Simulation summary

Formula & Symmetry & Case & Method & Remark & Result & experiment \\
\hline
TaTlK$_2$Se$_4$ & I$\bar{4}$2m & -3.6% biaxial strain in the (001) plane & ωB97X & - & theoretical band gap 7.30 eV & - \\
W2V2CN3 & Pm & - & HSE06 & - & theoretical band gap 0.00 eV & - \\
inverse perovskite InTi$_3$N & - & +2% biaxial strain in the (001) plane, other dimensions held & vdW-DF3-opt1 & - & strain energy per atom 10.80 meV/atom; direction-averaged in-plane stress σ$_{ip}$ (positive for tension) 6.045 GPa & - \\
PbFe$_2$Ca$_3$O$_9$ & P$\bar{3}$m1 & - & HSE12s & doubtful: it relaxed to a cell whose proportions differ from the given one's by over 8% & magnetic moment 0.53 μB/atom & - \\
Pt$_2$MnMg & Pmmm & at 1.5 GPa & PBEsol & - & V/N 14.6 Å³ per atom & - \\
Bi$_4$TeSO$_{12}$ & C222 & - & PBEsol & - & theoretical band gap 1.87 eV & - \\
TiS & P-62m & - & GFN1-xTB (tight binding) & doubtful: it relaxed to a cell whose proportions differ from the given one's by over 8%; without LO-TO splitting & maximum zone-center phonon frequency (no LO-TO splitting) 303 cm-1 & - \\
PdSrSb & P$\bar{6}$m2 & +3% uniaxial strain along [1-100] & r2SCAN & - & mean density of states in a window of roughly ±0.2 eV centred on E$_F$ 0.512 states/eV per atom; average v$_F$ 6.001 10⁵ m/s; strain energy per atom 6.214 meV/atom; axial stress under uniaxial loading (tensile positive) 2.464 GPa & - \\
ZrSrO$_3$ & R3c & - & rigid-ion Morse (force field) & - & V/N 14.1 Å³ per atom & ZrSrO3 (Pnma): volume = 13.79 Å³/atom (diffraction) \\
CdZn3Se3Te & Cm & +3% uniaxial strain along [001], other dimensions held & PBEsol & - & theoretical E$_g$^dir 0.199 eV & - \\
In$_2$AgBa & R3m & - & PBEsol & - & formation enthalpy -0.33 eV/atom & - \\
Al$_2$PtHf$_6$ & P$\bar{6}$2m & - & SevenNet-0 (machine-learned potential) & without LO-TO splitting & maximum zone-center phonon frequency (no LO-TO splitting) 228 cm-1 & - \\
InTi$_3$C & Cmmm & - & MVS & - & theoretical band gap 0.00 eV & - \\
In4NAs2Bi & I-4 & - & LDA & - & formation enthalpy -0.03 eV/atom & - \\
Ni2AuGa & P4/mmm & - & r2SCAN & - & V/N 12.9 Å³ per atom & - \\
GaSc$_2$N$_3$ & P$\bar{3}$m1 & +1% biaxial strain in the (0001) plane & CHGNet 0.3.0 (machine-learned potential) & - & strain energy per atom 1.970 meV/atom; direction-averaged in-plane stress σ$_{ip}$ (positive for tension) 2.912 GPa & - \\
Li$_5$NBr$_2$ & Immm & - & r2SCAN+D4 & - & total (electronic + ionic) dielectric constant 7.5 & - \\
MoVSiGe & Pmm2 & - & PET-OMAD-S (machine-learned potential) & without LO-TO splitting & maximum zone-center phonon frequency (no LO-TO splitting) 425 cm-1 & - \\
chalcopyrite GaCuS$_2$ & I$\bar{4}$2d & - & HSE06 & - & theoretical E$_g$^dir 2.147 eV & band gap = 2.4 eV (chalcopyrite) \\
Pb6Se4S & C2 & - & PET-OMat-S (machine-learned potential) & - & G$_{Hill}$ 14.35 GPa; modulus of elasticity (Hill average) 37.44 GPa; highest Gamma-point phonon wavenumber of the calculated cell 169.3 cm-1; ΔH$_{mix}$ relative to Pb$_6$S$_5$ (C2/m) and Pb$_6$Se$_5$ (C2/m) 4.391 meV/atom; Poisson's ratio (Voigt–Reuss–Hill average) 0.304; polycrystalline longitudinal sound velocity 2.550 km/s & - \\
WMoF$_{10}$ & P$\bar{1}$ & - & r2SCAN & - & maximum local spin moment 0.847 μ_B & - \\
CdCu$_2$GeSe$_2$Te$_2$ & C2 & - & vdW-DF3-opt2 & doubtful: it includes the strain energy of another functional's geometry & formation enthalpy -0.19 eV/atom & - \\
Cu3VO3Te & R3m & - & HSE06 & - & formation enthalpy -0.98 eV/atom & - \\
Al$_4$Ga$_3$P$_3$As$_4$ & R3m & - & PBEsol & doubtful & average electron effective mass 0.12 mₑ & - \\